Crystal	Symmetry	Case	Theory	Calculated band gap [eV]	experiment
Cu2Sb-type manganese aluminum germanide	P4/nmm	-1% (110) biaxial strain	HSE06	0.0	unstrained MnAlGe (P4/nmm): band gap = 0 eV (metallic, no gap)
LuTi2Al3Ga	Fmm2	-	HSE06	0.0	-
Cu2SnSeTe2	Cmc21	keeping the Cu2GeSeTe2 lattice	LDA	0.0	-
4H-silver	-	+1.2% uniaxial strain parallel to [11-20]	HSE06	0.0	unstrained Ag (phase not stated): band gap = 0 eV (a metal, no gap)
LiTaRuSn	F-43m	-	HSE06	1.3	-
NaAgIn2Se3Te	P1	-	HSE06	1.6	-
W4Rh	R-3m	on the lattice of Nb4Rh	optB86b-vdW	0.0	-
TaNiPtZn	F222	-	HSE06	0.0	-